Computed values

With PBEsol+SOC, we obtain for tetragonal V₂Co₃ [I4/mmm] a density of states within about 0.2 eV of the Fermi level of 1.020 states/eV per atom, a largest spin moment on one atom of 1.158 μB and a largest orbital moment on one atom, in size of 0.051 μB.
Calculations on trigonal TiMoS₃Te [P3m1] (pressure: 4 GPa) with rVV10 (remark: without LO-TO splitting) yield a highest zone-center phonon frequency of 435 cm⁻¹.
Calculations on tetragonal Zr₆AgAuZn₄ [I4/mmm] with SevenNet-l3i5 (machine-learned potential) (remark: doubtful: it relaxed to a cell whose proportions differ from the given one's by over 8%) yield a bulk modulus of 110 GPa.
With r2SCAN meta-GGA, we obtain for zinc-blende BeS [F-43m] (+2% uniaxial strain along [001], other dimensions held) a lowest optical phonon at the zone centre (negative if imaginary) of 538.4 cm⁻¹.
With MACE-MPA-0 (machine-learned potential), we obtain for rhombohedral BeZn₃STe₃ [R3m] (remark: without LO-TO splitting) a highest zone-center phonon frequency of 468 cm⁻¹.
Calculations on monoclinic Sc₈S₅O₇ [C2] with r2SCAN meta-GGA yield a calculated band gap of 1.97 eV.
Calculations on CaZn2SeO6 [R3] with r2SCAN meta-GGA yield a calculated smallest direct gap of 2.430 eV.
With DFT (PBEsol), we obtain for tetragonal LaCd₂HgSi [I4mm] (remark: without LO-TO splitting) a highest zone-center phonon frequency of 313 cm⁻¹.
With PBEsol+DMFT, we obtain for orthorhombic manganese diantimonide [Pnnm] a largest lasting moment of a d shell in the paramagnet of 1.825 μB, a largest instantaneous moment of a d shell of 2.508 μB and a mass enhancement of the quasiparticles of 3.781.
With DFT (PBEsol), we obtain for tetragonal ScTiNi₂ [P4/mmm] a density of states within about 0.2 eV of the Fermi level of 0.978 states/eV per atom, a mean Fermi velocity of 3.249 10⁵ m/s, a Drude plasma energy (mean over directions) of 4.973 eV, a Drude plasma energy (in the basal plane) of 5.433 eV, a Drude plasma energy (along c) of 3.894 eV and a resistivity times mean free path, ρλ (mean over directions) of 7.558 10⁻¹⁶ Ω m².
Calculations on rock-salt lead selenide (biaxially strained by -1.2% in the (110) plane) with r2SCAN meta-GGA yield a volume of 29.0 Å³ per atom. When unstrained PbSe (Fm-3m) is measured, the volume is 28.67 Å³/atom (298 K, diffraction).
Calculations on ilmenite-type ZnTiO3 [R-3] with LDA+U yield a calculated band gap of 3.25 eV. Experiment gives it a band gap of 3.1 eV.
Calculations on monoclinic Zr₂HfNbSe₈ [C2/m] (biaxially strained by -1% in the (100) plane) with r2SCAN+rVV10 (remark: without LO-TO splitting) yield a highest zone-center phonon frequency of 266 cm⁻¹.
With rVV10, we obtain for Hf2SSe3 [P-1] a lowest optical phonon at the zone centre (negative if imaginary) of 46.60 cm⁻¹.
With DFT (PBEsol), we obtain for tetragonal TaCo₂Ni [P4/mmm] a volume of 11.7 Å³ per atom.
Calculations on hexagonal NbV₂B₆ [P6/mmm] with DFT (PBEsol) yield a lowest optical phonon at the zone centre (negative if imaginary) of 248.4 cm⁻¹, a resistivity from phonons at 300 K (in the basal plane) of 12.71 μΩ cm, a resistivity from phonons at 300 K (along c) of 8.490 μΩ cm, an electron-phonon coupling constant λ of 0.406 and an electrons' mean free path at 300 K of 7.424 nm.
With HSE06 hybrid DFT, we obtain for hexagonal tungsten trisulfide [P6/mmm] a volume of 27.3 Å³ per atom.
With PET-OMat-S (machine-learned potential), we obtain for Cu2Ga2Te3S [C2] a lowest optical phonon at the zone centre (negative if imaginary) of 56.40 cm⁻¹.
With DFT-LDA, we obtain for Pb3CdS2Se2 [R3m] a volume of 24.9 Å³ per atom.
With HSE06 hybrid DFT, we obtain for orthorhombic Ti₃Mn [Immm] (pressure: 4.5 GPa) a lowest optical phonon at the zone centre (negative if imaginary) of 93.06 cm⁻¹.
Calculations on KO₃Cl phase II [R3m] with HSE06 hybrid DFT (remark: doubtful: it relaxed to a cell whose proportions differ from the given one's by over 8%) yield a calculated smallest direct gap of 7.191 eV. In the lab, KO3Cl (P21/m) shows a band gap of 8.0 eV (reflection and photoemission yield spectra).
Calculations on triclinic Mg₄Cd₂TeSe₅ [P1] (uniaxial ε_[001] = +2%, ε⊥ = 0) with TPSSh yield a calculated smallest direct gap of 2.466 eV.
With DFT (PBEsol), we obtain for orthorhombic GeSi₄ [Imma] (remark: without LO-TO splitting) a highest zone-center phonon frequency of 499 cm⁻¹.
Calculations on trigonal Pd₂AuAgSn [P3m1] with DFT (PBEsol) yield a lowest optical phonon at the zone centre (negative if imaginary) of 76.68 cm⁻¹.